Simulation summary

SrBi₂SnO₆ in R3, Oᵢ⁰ center, 30-atom cell
functional: DD-RSH-CAM
computed widest gap near the Fermi level: 4.434 eV
computed gap between filled and empty levels: 4.434 eV

rhombohedral Al₄C₃ in R-3m, Li_Al center (site 2 of 2), 1 in 16
functional: hybrid DFT (HSE06)
remark: doubtful: the moment doesn't fit the electron count, so bands are partly filled on this k-mesh
computed widest gap near the Fermi level: 2.096 eV
computed gap between filled and empty levels: 0.000 eV
net spin moment of the cell: 0.750 μB
largest spin moment on one atom: 0.246 μB
experimental value: undoped Al4C3 (R-3m): band gap = 2.0 eV (approximate value)

Sc₂InN₃ in P2/m, Hg_In center, 1 in 4
functional: hybrid DFT (HSE06)
computed widest gap near the Fermi level: 0.863 eV
computed gap between filled and empty levels: 0.000 eV
net spin moment of the cell: 1 μB
largest spin moment on one atom: 0.254 μB

Sc₃In₃Al₂N₈ in C2, Cd_Sc center (site 3 of 3), 1 in 6
functional: hybrid DFT (HSE06)
computed widest gap near the Fermi level: 2.632 eV
computed gap between filled and empty levels: 0.000 eV

Li₃IrO₄ in P-1, V_O⁰ center (next to 2 Ir and 4 Li), 32-atom cell
functional: M06-SX
remark: doubtful
computed widest gap near the Fermi level: 1.693 eV

delafossite CuInO2 in R-3m, Br substituting for O, 1 in 14
functional: hybrid DFT (HSE06)
computed widest gap near the Fermi level: 1.213 eV
computed gap between filled and empty levels: 0.000 eV

Al₂B₃P₄As in R3m
functional: GW (G₀W₀@r2SCAN)
computed widest gap near the Fermi level: 1.297 eV
computed gap between filled and empty levels: 1.297 eV

AgNCO in P21/m, Ni substituting for Ag, 1 in 8
functional: rev-vdW-DF2+SOC
computed widest gap near the Fermi level: 0.583 eV
computed gap between filled and empty levels: 0.583 eV

NaLa₂TlTe₄ in P2/m
functional: r2SCAN50
computed widest gap near the Fermi level: 3.518 eV
computed gap between filled and empty levels: 3.518 eV

orthorhombic CaGeO₃ perovskite, Cr_Ge center, 1 in 8
functional: r2SCAN+rVV10
remark: doubtful
computed widest gap near the Fermi level: 1.301 eV

Sr₃GeSe₄ in Pmn2₁
functional: DFT (r2SCAN)
computed widest gap near the Fermi level: 2.232 eV
computed gap between filled and empty levels: 2.232 eV

AsNbO₄ in P2₁
functional: GW (G₀W₀@r2SCAN)
computed widest gap near the Fermi level: 4.884 eV
computed gap between filled and empty levels: 4.884 eV

Fr₂VOF₅ in I4mm, S_O center, 1 in 4
functional: hybrid DFT (HSE06)
computed widest gap near the Fermi level: 3.048 eV
computed gap between filled and empty levels: 3.048 eV

Y3CuGeS7 in P63, Cl substituting for S (site 2 of 3), 1 in 28
functional: hybrid DFT (HSE06)
computed widest gap near the Fermi level: 1.147 eV
computed gap between filled and empty levels: 1.133 eV
net spin moment of the cell: 1 μB
largest spin moment on one atom: 0.236 μB
experimental value: undoped Y3CuGeS7 (hexagonal, P63): band gap = 2.12 eV (approximate value)

BaPbSn₂O₆ in Pmm2, Ba_Pb⁰ center, 40-atom cell
functional: DFT (PBEsol)
computed widest gap near the Fermi level: 1.051 eV
computed gap between filled and empty levels: 1.051 eV

Cu2ZnSiS4 in Pmn21, Ga substituting for Cu, 1 in 8
functional: hybrid DFT (HSE06)
computed widest gap near the Fermi level: 2.124 eV
computed gap between filled and empty levels: 2.124 eV
experimental value: undoped Cu2ZnSiS4 (orthorhombic, wurtzite-derived, Pmn21): band gap = 3.25 eV

Ga5AlP5As in P3m1
functional: hybrid DFT (HSE06)
computed widest gap near the Fermi level: 1.861 eV
computed gap between filled and empty levels: 1.861 eV

Mg₂Cd₃ZnTe₆ in P-4m2, Cd_Mg⁰ center, 24-atom cell
functional: DD-RSH-CAM
computed widest gap near the Fermi level: 2.360 eV
computed gap between filled and empty levels: 2.360 eV

InGaAl₃Sb₅ in P1
functional: DD-r2SCANH
computed widest gap near the Fermi level: 1.356 eV
computed gap between filled and empty levels: 1.356 eV

YScN2 in Pmmm
functional: TASK
computed widest gap near the Fermi level: 0.922 eV
computed gap between filled and empty levels: 0.922 eV

NaCuZr₂F₁₁ in P-1, V_F⁰ center (site 1 of 6), 30-atom cell
functional: DFT (r2SCAN)
computed widest gap near the Fermi level: 2.171 eV
computed gap between filled and empty levels: 0.000 eV

InAl3B2P6 in P3m1, neutral B vacancy (site 1 of 2), 36-atom cell
functional: mBEEF
remark: doubtful: the moment doesn't fit the electron count, so bands are partly filled on this k-mesh
computed widest gap near the Fermi level: 0.731 eV
computed gap between filled and empty levels: 0.000 eV

orthorhombic CdP₂, Al_Cd center, 1 in 8
functional: DFT (PBEsol)
remark: doubtful: the k-points may have missed a band edge, or a crossing of bands
computed widest gap near the Fermi level: 1.193 eV
experimental value: undoped CdP2 (P43212): band gap = 2.02 eV (single crystal, 293 K)

Sn₂Ge₃SiN₈ in R3m, Sn_Ge⁰ center, 28-atom cell
functional: HISS
computed widest gap near the Fermi level: 3.318 eV
computed gap between filled and empty levels: 3.318 eV